When chromic oxide (space group R-3c) (on the r2SCAN+U structure) is calculated with G0W0@HSE06 with spin-orbit coupling, the theoretical energy gap is 4.88 eV. Experimentally, it has a band gap of 3.4 eV.
When cadmium orthosilicate (space group Fddd) is calculated with vdW-DF-cx, the theoretical energy gap is 1.61 eV.
When Ag7PbP3S12 (space group P21/c) (on the r2SCAN structure) is calculated with r2SCAN with spin-orbit coupling, the theoretical energy gap is 1.75 eV. In the lab, Ag7PbP3S12 (monoclinic) shows a band gap of 2.09 eV.
We ran PBE+U on ilmenite ferrous titanate (space group R-3) and found that its theoretical energy gap is 2.16 eV.
We ran r2SCAN+D4 on thallium tetrathiophosphate (space group Pnma) and found that its theoretical energy gap is 2.33 eV. In the lab, it shows a band gap of 2.2 eV (from P K emission and absorption edges, error 0.3 eV, X-ray emission and absorption).
We ran CAM-B3LYP on CaZn2P2 (space group P-3m1) (on the r2SCAN structure) and found that its theoretical energy gap is 4.04 eV.
We ran SCAN on orthorhombic heptachromium tricarbide and found that its theoretical energy gap is 0.00 eV. Experiment gives Cr7C3 (hexagonal, P63mc) a band gap of 0 eV (metallic, no gap).
We ran B3LYP on orthorhombic silicon(IV) sulfide (space group Ibam) (remark: it relaxed far from the starting structure) and found that its theoretical energy gap is 4.88 eV.
We ran QSGW with the vertex on wurtzite GaN (space group P63mc) (on the r2SCAN structure) and found that its theoretical energy gap is 3.89 eV. Measurements on GaN (P63mc) find a band gap of 3.42 eV (direct).
We ran B3LYP on dysprosium gallium garnet (DGG) (remark: 4f levels left out) and found that its theoretical energy gap is 5.43 eV.
We ran r2SCANh on vacancy-ordered double perovskite cesium hexaiodotellurate (on the r2SCAN+rVV10 structure) and found that its theoretical energy gap is 1.86 eV. Experimentally, it has an optical gap of 1.59 eV (UV-vis reflectance).
We ran DFT-r2SCAN on LiEuPSe4 (space group Ama2) and found that its theoretical energy gap is 0.15 eV. In experiments on it, the optical gap is 2.0 eV (at an unstated temperature).
When β-silver(I) iodide (on the r2SCAN+rVV10 structure) is calculated with r2SCAN0, the theoretical energy gap is 3.48 eV. In experiments on it, the band gap is 2.8 eV.
We ran r2SCAN0 on KGaSnSe4 (space group I222) (on the r2SCAN+rVV10 structure) and found that its theoretical energy gap is 3.50 eV. Measurements on KGaSnSe4 (β, monoclinic) find a band gap of 1.73 eV (composition K0.996Ga1.038Sn0.963Se4).
When the cesium silver telluride CsAg5Te3 (space group P42/mnm) (on the r2SCAN+rVV10 structure) is calculated with HSE06 with spin-orbit coupling, the theoretical energy gap is 0.38 eV.
We ran RPBE on h-YMO (space group P63cm) and found that its theoretical energy gap is 0.60 eV. As measured, YMnO3 (P63cm) has an optical gap of 1.35 eV (powder, absorption edge).
We ran PBE+D3 on CdI2-type germanium(II) iodide (space group P-3m1) and found that its theoretical energy gap is 1.91 eV. Measurements on GeI2 (P-3m1) find a band gap of 2.59 eV (optical measurement).
When LiTi2O4 spinel is calculated with r2SCAN0, the theoretical energy gap is 2.07 eV.
We ran DD-RSH-CAM with spin-orbit coupling on BiCdO2Cl (space group P21/m) (on the r2SCAN+rVV10 structure) and found that its theoretical energy gap is 4.92 eV.
When Ba2GdInTe5 (space group Cmc21) (on the r2SCAN+rVV10 structure) is calculated with PBEsol-1/2, the theoretical energy gap is 1.44 eV.
We ran RPBE on the barium mercury selenide BaHgSe2 (space group Pmc21) and found that its theoretical energy gap is 1.02 eV. When BaHgSe2 (Pmc21) is measured, the band gap is 1.56 eV (optical diffuse reflectance spectroscopy).
When EuCdGeSe4 (space group Ama2) (on the r2SCAN+rVV10 structure) is calculated with CAM-B3LYP, the theoretical energy gap is 4.50 eV. When EuCdGeSe4 (Ama2) is measured, the band gap is 2.25 eV.
We ran HSEsol on rutile NiF2 (space group P42/mnm) and found that its theoretical energy gap is 5.73 eV. Experiment gives NiF2 (P42/mnm) a band gap of 9.0 eV.
When the rubidium lead chloride RbPb2Cl5 (space group P21/c) is calculated with BLYP, the theoretical energy gap is 3.45 eV. In experiments on it, the band gap is 4.83 eV (monoclinic).